## Mg2HfTiO6 (Fm-3m)
HSE06 hybrid DFT results
theoretical direct gap Eg,dir: 2.549 eV

## CoNi3Sn4 (R3)
DFT (PBEsol) results
ΔEf: -0.07 eV atom⁻¹

## Mo5Ge3 (I4/mcm), +1.6% biaxial strain in the (001) plane
r2SCAN meta-GGA results
mean density of states in a window of roughly ±0.4 eV centred on EF: 0.606 states/eV per atom
strain energy: 10.54 meV/atom
direction-averaged in-plane stress σip (positive for tension): 6.872 GPa

## Sr₃P₄ (Fdd2, No. 43)
WC results
electron band mass: 0.69 m_0

## ScLaBr₄Cl₂ (Pm, No. 6), -0.75% strain applied along the [001] axis
r2SCAN meta-GGA results
remark: doubtful: the cell may not be fully relaxed
hole effective mass (harmonic mean over directions): 2.224 m_0
strain energy: 0.714 meV/atom
uniaxial tensile stress (negative in compression): -0.101 GPa

## cubic perovskite NbSrO₃ (Pm3̄m, No. 221)
DFT (PBE) results
cell length a: 4.060 Å
density ρ: 5.672 g/cm3
avg. NN distance rNN: 2.198 Å
experiment: a = 4.02 Å (cubic perovskite)

## Ti3AlN4 (Pm-3m)
DFT-LDA results
mean density of states in a window of roughly ±0.2 eV centred on EF: 0.384 states/eV per atom

## ZrCe₂O₆ (Immm, No. 71), biaxially strained by +1% in the (100) plane
DFT (PBE) results
cell length a: 3.763 Å
length of lattice vector b: 5.404 Å
c: 11.42 Å
density ρ: 6.687 g/cm3
avg. NN distance rNN: 2.274 Å
shortest bond length from Ce to its first coordination sphere: 2.341 Å

## Sb₄SeTe₅ (Cm, No. 8)
r²SCAN+D3(BJ) results
theoretical energy band gap: 0.39 eV

## AlIn₂Cu₃O₆ (C2/m, No. 12), at p = 12 GPa
DFT (PBE) results
cell length a: 11.59 Å
length of lattice vector b: 3.059 Å
c: 9.333 Å
density ρ: 6.309 g/cm3
avg. NN distance rNN: 1.884 Å
shortest bond length from O to its first coordination sphere: 1.797 Å

## SnGeS₄ (P3̄m1, No. 164)
rev-vdW-DF2 results
density ρ: 4.138 g/cm3
avg. NN distance rNN: 2.515 Å
cell length a: 3.562 Å
c: 11.67 Å
S-site bond length averaged over the 3 nearest neighbours: 2.515 Å

## Cd (Fm-3m), at 8 GPa
rSCAN results
volume: 19.5 Å3/atom
experiment: Cd (P63/mmc) at ambient pressure: volume = 21.59 Å³/atom (diffraction)

## 10H-ZnS
DFT (PBE) results
volume: 20.2 Å3/atom
experiment: volume = 19.76 Å³/atom (10-layer polytype, diffraction)

## Zn₄S₂SeTe (P1, No. 1)
DFT (PBE) results
theoretical energy band gap: 0.90 eV

## A-La₂O₃, biaxially strained by -0.8% in the (0001) plane
PET-OMat-S+D3(BJ) (machine-learned potential) results
volume: 16.1 Å3/atom
experiment: unstrained La2O3 (Ia-3): volume = 18.62 Å³/atom (diffraction)

## MoWP₂Cl₂ (P6̄m2, No. 187), at p = 3 GPa
DFT-LDA results
mean density of states in a window of roughly ±0.2 eV centred on EF: 0.668 states/eV per atom

## YPtSb (F-43m)
SevenNet-l3i5 (machine-learned potential) results
polycrystalline longitudinal sound velocity: 4.019 km s⁻¹
vt (polycrystal): 2.012 km s⁻¹
Debye temperature ΘD from the average sound velocity: 232.2 K
experiment: longitudinal speed of sound = 4.409 km/s (polycrystal, 92.4% dense, ultrasonic pulse echo), transverse speed of sound = 2.512 km/s (polycrystal, 92.4% dense, ultrasonic pulse echo), Debye temperature = 283 K (polycrystal, 92.4% dense, from elastic constants, from ultrasonic pulse-echo speeds of sound)

## TiGeSiO₆ (P2, No. 3), -1% strain applied along the [010] axis
GLLB-SC results
remark: doubtful
hole effective mass (harmonic mean over directions): 3.098 m_0

## SnGeTe2 (Cm), +0.75% biaxial strain in the (001) plane
PET-OMat-S (machine-learned potential) results
volume: 31.1 Å3/atom

## LiVF4 (I41md), +1.2% biaxial strain in the (100) plane
DFT (PBEsol) results
c: 6.142 Å
density ρ: 3.398 g/cm3
avg. NN distance rNN: 1.921 Å
shortest bond length from F to its first coordination sphere: 1.887 Å
first-shell F bond distance (max.): 2.244 Å
strain perpendicular to the (100) plane: -0.579 %

## Y2Sc3Al2InN8 (Pmm2), +1.8% shear strain between [100] and [010]
HSE06+D3(BJ)-ATM results
theoretical direct gap Eg,dir: 1.719 eV

## SiGe (Cm, No. 8), +3% uniaxial deformation along [100], cell otherwise fixed
PET-OMat-S (machine-learned potential) results
strain energy: 8.754 meV/atom
uniaxial tensile stress (negative in compression): 4.133 GPa

## W (Im-3m)
WC results
second-order elastic constant C44: 148.6 GPa
isotropic Poisson ratio (VRH): 0.295
polycrystalline longitudinal sound velocity: 5.234 km s⁻¹
vt (polycrystal): 2.824 km s⁻¹
Debye temperature ΘD from the average sound velocity: 374.1 K
experiment: C44 = 151.5 GPa (single crystal), Poisson's ratio = 0.29 (soft), longitudinal speed of sound = 5.41 km/s (bulk (plate) velocity, drawn), transverse speed of sound = 2890 m/s (298 K, annealed), Debye temperature = 400 K (compiled low-temperature limit)

## HgPb₂H₆ (I4/mmm, No. 139)
LAK results
remark: doubtful: it includes the strain energy of another functional's geometry
ΔEf: 0.53 eV atom⁻¹

## SiGeC2 (P-6m2)
vdW-DF-C09 results
remark: without LO-TO splitting
highest phonon wavenumber at q = 0 (without LO–TO splitting): 928 1/cm

## ZrHfCr₂N₄ (Cmmm, No. 65), biaxially strained by -3% in the (001) plane
DFT (PBE) results
volume: 10.3 Å3/atom

## HfGe₂SiO₈ (P2, No. 3)
HSE06@PBE results
theoretical direct gap Eg,dir: 4.489 eV

## AlGaNSb (Pmm2, No. 25)
DFT (PBE) results
incompressibility: 73 GPa

## AgBS₂ (I4̄2d, No. 122)
DFT (PBE) results
min. optical phonon freq. at Γ (imag. as negative): 42.18 1/cm

## Mo₃Ti₂HfN₆ (P3m1, No. 156)
BLYP results
mean density of states in a window of roughly ±0.4 eV centred on EF: 0.537 states/eV per atom

## Mn₂Li₃F₇ (C2/c, No. 15)
PBE+U results
max. atomic spin moment ms: 4.670 μ_B

## Mo6NiTe8 (R-3)
SevenNet-l3i5 (machine-learned potential) results
volume: 23.3 Å3/atom